Computed values

Calculations on GaMoScC (space group #186) with DFT (r2SCAN) yield a calculated energy gap of 0.00 eV. With DFT (r2SCAN), we obtain for Rh2TcW (space group #123) a calculated energy gap of 0.00 eV. With r2SCAN+rVV10, we obtain for TiMoO10P2 (space group #85) a calculated energy gap of 1.09 eV. In experiments on CsHgBr3 (trigonal noncentrosymmetric, P32), the band gap is 3.0 eV (powder, UV-vis diffuse reflectance). With hybrid DFT (HSE06), we obtain for CsHgBr3 (space group P3121) a calculated energy gap of 2.08 eV. With hybrid DFT (HSE06), we obtain for Na5AuSe12 (space group P21) a calculated energy gap of 1.53 eV. With HSE06+D3, we obtain for MgNaAs (space group #62) a calculated energy gap of 2.13 eV. Experiment gives AgI (cubic) a band gap of 2.8 eV. Calculations on silver(I) iodide (space group #187) with r2SCAN+rVV10 yield a calculated energy gap of 1.08 eV. With hybrid DFT (HSE06), we obtain for aluminium arsenate (space group #82) a calculated energy gap of 6.61 eV. Calculations on Si2B3O4N3 (space group #1) with DD-r2SCANH yield a calculated energy gap of 7.24 eV. Calculations on AgTe3I (space group #53) with hybrid DFT (HSE06) yield a calculated energy gap of 1.55 eV. Calculations on Sc7Na3S12 (space group #12) with DD-RSH-CAM yield a calculated energy gap of 2.89 eV. With hybrid DFT (HSE06), we obtain for Mo2InTl3O8 (space group #5) a calculated energy gap of 3.15 eV. Calculations on KBS3 (space group #9) with hybrid DFT (HSE06) yield a calculated energy gap of 3.28 eV. With DFT (r2SCAN), we obtain for Pt2La3 (space group #148) a calculated energy gap of 0.00 eV. Calculations on gold(I) sulfate (space group #68) with r2SCAN+D4 yield a calculated energy gap of 1.20 eV. With hybrid DFT (HSE06), we obtain for Ag2CaCl4 (space group #65) a calculated energy gap of 2.89 eV. With r2SCAN+rVV10, we obtain for ordered Mg0.5Zn0.5Se (space group #122) a calculated energy gap of 2.58 eV. With hybrid DFT (HSE06), we obtain for LiCaCl3 (space group R3c) a calculated energy gap of 7.27 eV. With hybrid DFT (HSE06), we obtain for Zn2Se3O7 (space group #8) a calculated energy gap of 3.69 eV. With r2SCAN+rVV10, we obtain for AuSbO4 (space group #65) a calculated energy gap of 1.31 eV. Calculations on InHgMg (space group #62) with DFT (r2SCAN) yield a calculated energy gap of 0.00 eV. Calculations on Mg9Se8I2 (space group #164) with DD-RSH-CAM with spin-orbit coupling yield a calculated energy gap of 3.50 eV. With hybrid DFT (HSE06), we obtain for HfRbCsCl6 (space group #216) a calculated energy gap of 5.55 eV. Calculations on CsCl-type ammonium chloride (space group #215) with hybrid DFT (HSE06) yield a calculated energy gap of 6.59 eV.